Simulation summary

formula, symmetry, system, theory, remark, result, measured
tetragonal RhCoPtAl3, #99, -, PBE, -, formation energy -0.86 eV/atom, -
hexagonal CaHgOS, #186, "(0001) biaxial strain, ε∥ = +1.6%, ε⊥ = 0", SevenNet-0 (machine-learned potential), -, "energy relative to the unstrained cell 4.853 meV/atom; mean in-plane stress, positive in tension 2.275 GPa", -
rhombohedral Na2HCl, #166, -, HSE06@PBE, -, theoretical band gap 5.00 eV, -
orthorhombic Y3BiO4Se2, #38, -, r²SCAN, -, hole mass (harmonic mean over directions) 0.648 m_e, -
GeY2Te4, I-4m2, -, r²SCAN, -, electron effective mass 0.16 m_e, -
trigonal Pd9In2Sn, #164, -, PBEsol, -, volume 15.7 Å³/atom, -
monoclinic BiAl3O6, #6, -, SevenNet-l3i5 (machine-learned potential), -, bulk modulus 72 GPa, -
LaRu4P12, Im-3, +1% uniaxial strain along [001], LDA, -, density of states within about 0.4 eV of the Fermi level 0.230 states/eV per atom, -
Li5CrGe2O8, C2, -, PBE+U, -, formation energy -2.25 eV/atom, -
antifluorite Li2S, -, ε_biax = +1.2% in the (110) plane, PBE, -, static dielectric constant 8.0, -
hexagonal NbMoN2, #187, ε_biax = -1% in the (0001) plane, PBEsol, -, theoretical band gap 0.00 eV, -
monoclinic Co3Ni4Ag, #10, -, PBE, -, formation energy 0.18 eV/atom, -
trigonal TiCr2Ta3C6, #143, -, PBE, -, density 9.588 g/cm³; mean distance to the nearest neighbour 2.020 Å; lattice constant a 5.140 Å; lattice constant c 5.803 Å; mean distance from the Ti site to its 6 nearest neighbours 2.158 Å, -
AgInCuSn, Pm, +1.2% biaxial strain in the (001) plane, PBEsol, -, lattice constant a 5.506 Å; lattice constant b 4.246 Å; lattice constant c 6.578 Å; density 8.747 g/cm³; mean distance to the nearest neighbour 2.708 Å; shortest distance from In to its first shell of neighbours 2.682 Å, -
trigonal AgYNF, #156, -, PBE+D3(BJ), doubtful, mean distance to the nearest neighbour 2.280 Å; mean distance from the Y site to its first shell of neighbours 2.243 Å, -
r-BN, R3m, -, LDA, -, volume 8.7 Å³/atom, BN (F-43m): volume 5.91 Å³/atom (diffraction)
corundum-type Mg4Ta2O9, P-3c1, +1.2% biaxial strain in the (11-20) plane, PBEsol, -, electron effective mass 1.20 m_e, -
Zr3TiO8, Amm2, -, r²SCAN, doubtful, electron effective mass 2.51 m_e, -
trigonal Ir2CoAl, #156, -, LDA (VWN), doubtful, magnetic moment 0.23 μB/atom, -
vacancy-ordered double perovskite Rb2SnBr6, #225, -, SevenNet-0 (machine-learned potential), -, formation energy -1.35 eV/atom, -
hexagonal InH2Cl, #191, -, PET-OMAD-S (machine-learned potential), -, volume 14.9 Å³/atom, -
orthorhombic MgZr2O5, #63, ε_biax = +0.75% in the (001) plane, rigid-ion Morse (force field), -, "energy relative to the unstrained cell 1.914 meV/atom; mean in-plane stress, positive in tension 2.916 GPa", -
orthorhombic Ca2PbO4, #55, -, PBE, -, formation energy -2.16 eV/atom, -
wurtzite GaAs, -, -, PBE, -, transverse speed of sound in a polycrystal 2.778 km/s; elastic Debye temperature 318.0 K, "GaAs (F-43m): transverse speed of sound 3.35 km/s (single crystal, 300 K, piezoelectrically active shear mode); GaAs (zincblende, F-43m): Debye temperature 344 K (300 K)"